With HSE06@PBE, we obtain for ordered Mg1.5Zn1.5WN4 (space group Pm) (+3% biaxial strain in the (001) plane) a calculated smallest direct gap of 4.379 eV.

Calculations on ordered Mg0.5Zn0.5SnO3 (space group R3) (+2.4% biaxial strain in the (0001) plane) with MACE-MPA-0 (machine-learned potential) yield a volume of 12.1 Å³/atom.

With PBEsol, we obtain for ordered Ga0.8Al0.2As (space group Imm2) a longest distance from Ga to its first shell of neighbours of 2.468 Å.

Calculations on spinel CdGa2O4 (space group Fd-3m) (+1% biaxial strain in the (001) plane) with PBEsol yield a static dielectric constant of 11.8.

Calculations on Ti3SeS2 (space group Cm) with PBEsol (remark: doubtful) yield a density of states within about 0.2 eV of the Fermi level of 0.190 states/eV per atom.

With r2SCAN, we obtain for Sn2Pb3Si3 (space group Pm) (remark: doubtful: it relaxed to a cell whose proportions differ from the given one's by over 8%) a volume of 30.8 Å³/atom.

Calculations on Al3SbAs2O12 (space group C2) (on the lattice of Al3As2PO12) with r2SCAN yield a calculated band gap of 4.06 eV.

With PBEsol, we obtain for PbTiS3 (space group Pm-3m) (at 3 GPa) a volume of 20.1 Å³/atom.

Calculations on Sr2TiRuO6 (space group P4/mmm) (+3% uniaxial strain along [100]) with SevenNet-l3i5 (machine-learned potential) yield an energy relative to the unstrained cell of 6.591 meV/atom and a uniaxial stress, positive in tension of 5.685 GPa.

Calculations on ordered Ga1.5Al0.5O3 (space group Cm) (at 3 GPa) with PBE0@PBE yield a calculated band gap of 5.36 eV. Experiment gives Ga1.5Al0.5O3 (alloy, monoclinic beta, C2/m) a band gap of 5.15 eV (film, XPS energy loss onset).

Calculations on tetragonal WO3 (space group P4/ncc) (+1.5% uniaxial strain along [110]) with PBEsol yield a calculated smallest direct gap of 0.675 eV. When unstrained WO3 (P21/c) is measured, the smallest direct gap is 3.5 eV (direct optical gap, photoelectrochemical).

Calculations on cubic strontium zirconium oxide with AM05 (remark: doubtful) yield a hole mass (harmonic mean over directions) of 1.255 m_e.

Calculations on ordered SnS0.5Se1.5 (space group C2) with PBEsol yield a hole mass (harmonic mean over directions) of 0.385 m_e.

With PBEsol, we obtain for Mg2SnCdO4 (space group P4/mmm) a formation energy of -1.65 eV/atom.

Calculations on Mg2ZnPAs (space group P3m1) with PBEsol+D3 (remark: doubtful: it includes the strain energy of another functional's geometry) yield a formation energy of -0.51 eV/atom.

With PBEsol, we obtain for ordered Ge0.6Si0.4 (space group R3m) (+3% biaxial strain in the (100) plane) a volume of 22.7 Å³/atom.

Calculations on Ba3TaTi2O9 (space group P4/mmm) with LDA (remark: doubtful) yield a density of states within about 0.4 eV of the Fermi level of 0.195 states/eV per atom.

With LDA, we obtain for ordered Ba0.5Sr0.5TiO3 (space group P4/mmm) (+1.5% biaxial strain in the (001) plane, other dimensions held) a mean distance to the nearest neighbour of 2.131 Å, a shortest distance from Sr to its first shell of neighbours of 2.760 Å and a longest distance from Sr to its first shell of neighbours of 2.806 Å.

With PBEsol, we obtain for SrGa2 (strontium digallide) (space group P6/mmm) (+1.6% uniaxial strain along [1-100]) a calculated band gap of 0.00 eV.

With PBE, we obtain for La2RuAlO6 (space group P4/mmm) (remark: doubtful) a magnetic moment of 0.06 μB/atom.

Calculations on GeSi2N4 (space group P21/m) (-3% biaxial strain in the (001) plane) with GFN1-xTB (tight binding) yield a volume of 11.4 Å³/atom.

With PBEsol, we obtain for KPb2PCl2 (space group P-6m2) a volume of 28.1 Å³/atom.

With PBEsol, we obtain for Cu2In2SnSb (space group P-4m2) a density of states within about 0.2 eV of the Fermi level of 0.334 states/eV per atom.

Calculations on Ti5Nb2N7 (space group C2/m) (+0.75% biaxial strain in the (010) plane) with PBE yield a volume of 10.0 Å³/atom.

Calculations on LiNbSe3 (space group R-3c) with revTPSS (remark: doubtful: it includes the strain energy of another functional's geometry) yield a formation energy of -0.71 eV/atom.

Calculations on NaBiS2 (sodium bismuth disulfide) (space group R-3m) with r²SCAN+D3(BJ) (remark: doubtful) yield a hole mass (harmonic mean over directions) of 1.324 m_e.

With MACE-MPA-0 (machine-learned potential), we obtain for MgCd2ZnO4 (space group Cm) (-1.5% uniaxial strain along [100]) an energy relative to the unstrained cell of 0.835 meV/atom and a uniaxial stress, positive in tension of -1.215 GPa.

With PBEsol, we obtain for AlBN2 (space group P-4m2) (+1% biaxial strain in the (100) plane) an electron effective mass of 0.42 m_e.

Calculations on CaSc2Sn2 (space group P4mm) with PBE (remark: doubtful: the gap is so narrow that the bands may be crossed or inverted) yield a calculated band gap of 0.13 eV.

Calculations on K2TiMoO6 (space group Amm2) with SevenNet-0 (machine-learned potential) (remark: without LO-TO splitting) yield a highest zone-center phonon of 787 cm-1.

With PBE, we obtain for Co2NiSi6 (space group P-3m1) a volume of 12.9 Å³/atom.

Calculations on SrFe2PbO6 (space group P4/mmm) with PET-OMat-S (machine-learned potential) yield a bulk modulus of 128 GPa.